Computed values

According to DFT-PBEsol, Te(Zn) (q = 0) (site 6 of 6) in ordered ZnS0.5Te0.5 (P3m1) (simulation box of 36 atoms) has a total magnetic moment per cell of 0.089 μ_B and a largest on-site spin moment of 0.019 μ_B.
At the DFT-PBEsol level, AlIn2AsSb2 (P3m1) (+2% biaxial strain in the (0001) plane, indexed on the ordered cell) shows an a-axis lattice constant of 4.516 Å and a cell length c of 10.71 Å.
At the r2SCAN+rVV10 level, NiPdCoFe3(010) (Amm2) (d_slab = 3.7 Å) shows a density of states within about 0.2 eV of the Fermi energy of 0.742 states/eV per atom, a spin polarisation in the vicinity of the Fermi level of -59.10 % and a largest on-site spin moment of 3.202 μ_B.
According to DFT-PBEsol, trirutile-type magnesium tantalate(100) (d_slab = 4.7 Å) has a calculated minimum direct band gap of 3.505 eV. As measured, MgTa2O6 (P42/mnm) has an optical gap of 4.28 eV (at an unstated temperature, from the absorption edge in transmission, on a single crystal).
At the PBE+D3(BJ) level, In3GaSe2S2 (P3m1) shows an E_form of -0.54 eV/atom.
At the HSE06@PBE level, a 2D sheet of ordered Sn0.5Ge0.5S0.5Se1.5 (Cm) (2 monolayers) (remark: doubtful) shows an EA of 5.54 eV.
At the DFT-PBE level, OsSbSe(100) (P21/c) (d_slab = 11.7 Å) (remark: doubtful: it includes the strain energy of another functional's geometry) shows a surface energy γ of 1.27 J/m2.
According to WC, rock-salt rubidium fluoride(001) (d_slab = 8.4 Å) (remark: doubtful: it includes the strain energy of another functional's geometry) has a surface energy γ of 0.14 J/m2.